DFT results

When L10 AuCu ((001) in-plane biaxial strain of -1%) is calculated with EAM (force field), the volume per atom is 14.0 Å³/atom. In experiments on unstrained AuCu (P4/mmm), the volume is 14.39 Å³/atom (diffraction).

We ran r2SCAN+D3(BJ) on trigonal Zn2SSe [P3m1] (external pressure of 1 GPa) and found that its volume per atom is 20.5 Å³/atom.

When cubic perovskite SrHfO3 is calculated with PBE+U, the volume per atom is 14.4 Å³/atom.

We ran WC on MnFe2Pt [P-6m2] (remark: doubtful) and found that its volume per atom is 11.9 Å³/atom.

We ran LDA on rock-salt CsF [Fm-3m] and found that its volume per atom is 24.5 Å³/atom. As measured, CsF (Fm-3m) has a volume of 27.11 Å³/atom (diffraction).

We ran PBEsol on tetragonal HgBa2CuO4 [P4/mmm] ((001) in-plane biaxial strain of +1.5%) and found that its volume per atom is 18.1 Å³/atom.

When rhombohedral SnBiSbTe4 [R3m] is calculated with rev-vdW-DF2, the volume per atom is 33.3 Å³/atom.

When rhombohedral LaAgO2 [R-3m] (-2% uniaxial strain parallel to [0001]) is calculated with PET-OMAD-S (machine-learned potential), the volume per atom is 18.8 Å³/atom.

We ran SevenNet-0 (machine-learned potential) on monoclinic CoPtNi2Si4 [Pm] and found that its volume per atom is 12.8 Å³/atom.

We ran PET-OMat-S (machine-learned potential) on orthorhombic BeCd2ZnSe4 [Pmm2] and found that its volume per atom is 24.8 Å³/atom.

When ScPb2NbO6 [P4/mmm] is calculated with PBEsol, the volume per atom is 13.2 Å³/atom.

We ran r2SCAN+D3(BJ) on hexagonal InNbSe2Te2 [P-6m2] and found that its volume per atom is 25.6 Å³/atom.